First-principles data

BeAg2SnSe4 [I-42m, tetragonal]; MS0; heat of formation -0.35 eV/atom
NaLi2Nb3Rh3In3 [Imm2, orthorhombic]; BLYP (remark: doubtful: it includes the strain energy of another functional's geometry); heat of formation -0.21 eV/atom
Ti3Cu2O [P4_132, cubic]; TM (remark: doubtful: it includes the strain energy of another functional's geometry); heat of formation -0.99 eV/atom
Cd2Ge2As3P [C2, monoclinic]; DFT-LDA; heat of formation -0.06 eV/atom
GaSb [I-4m2, tetragonal]; HSE (remark: doubtful: it includes the strain energy of another functional's geometry); heat of formation 0.03 eV/atom [lab value: GaSb (F-43m): formation enthalpy -0.217 eV per atom]
HfTaSe2Te2 [P2/m, monoclinic], freestanding sheet, 1 layer thick; optB88-vdW (remark: doubtful: it includes the strain energy of another functional's geometry); heat of formation -0.75 eV/atom
NbWS3Se [P3m1, trigonal]; r²SCAN (remark: doubtful: it includes the strain energy of another functional's geometry); heat of formation -0.94 eV/atom
Fr2NaInF6 [Fm-3m, cubic]; r2SCAN+SOC (remark: doubtful: it includes the strain energy of another functional's geometry); heat of formation -2.97 eV/atom
Cd4HgS2Te3 [Cm, monoclinic]; r²SCAN; heat of formation -0.53 eV/atom
PtSSe [R-3m, rhombohedral]; MS1 (remark: doubtful: it includes the strain energy of another functional's geometry); heat of formation -0.36 eV/atom
sinoite (Si2N2O); TM (remark: doubtful: it includes the strain energy of another functional's geometry); heat of formation -1.72 eV/atom [lab value: formation enthalpy -887.5 kJ/mol (sinoite, 298.15 K)]
ZnCd3STe3 [R3m, rhombohedral]; PET-OMat-S (machine-learned potential); heat of formation -0.49 eV/atom